In2Ga3NAs4 (R3m), +2% biaxial strain in the (0001) plane | r²SCAN+rVV10 | cell volume per atom: 22.7 Å³ per atom
indium gallium aluminum nitride (InGa3Al2N6) (Pmm2, No. 25) | r²SCAN | cell volume per atom: 11.7 Å³ per atom
tungsten dinitride (WN2) (Fd-3m, No. 227), +3.6% (001) biaxial strain | PBEsol | cell volume per atom: 26.2 Å³ per atom [experimental value: unstrained WN2 (R-3m): volume = 13.18 Å³/atom (diffraction)]
hafnium molybdenum nitride (Hf2MoN3) (Immm, No. 71) | PET-MAD-S 1.6 (machine-learned potential) | cell volume per atom: 11.1 Å³ per atom
LiSe (P-1) | PBEsol | cell volume per atom: 20.5 Å³ per atom
LaYO2Se (I4mm, No. 107) | r²SCAN | cell volume per atom: 19.2 Å³ per atom
CsCl-type InLa (Pm-3m, No. 221) | r²SCAN | cell volume per atom: 31.0 Å³ per atom
AlBNP (Pmm2, No. 25), -3% (010) biaxial strain | r²SCAN+D4 | cell volume per atom: 10.7 Å³ per atom
ordered Cd0.5Zn0.5S0.5Se0.5 (Pmm2, No. 25), +2.4% (001) biaxial strain | MACE-MPA-0 (machine-learned potential) | cell volume per atom: 25.3 Å³ per atom
chalcopyrite AgTlSe2 (I-42d) | PBEsol | cell volume per atom: 28.4 Å³ per atom [experimental value: AgTlSe2 (P-31m): volume = 28.01 Å³/atom (diffraction)]
Ag2Au2SnPbO4 (C2, No. 5) | PBEsol | cell volume per atom: 16.7 Å³ per atom
intermetallic Ni5Al3 (Cmmm, No. 65), +1% (010) biaxial strain | PBEsol | cell volume per atom: 11.4 Å³ per atom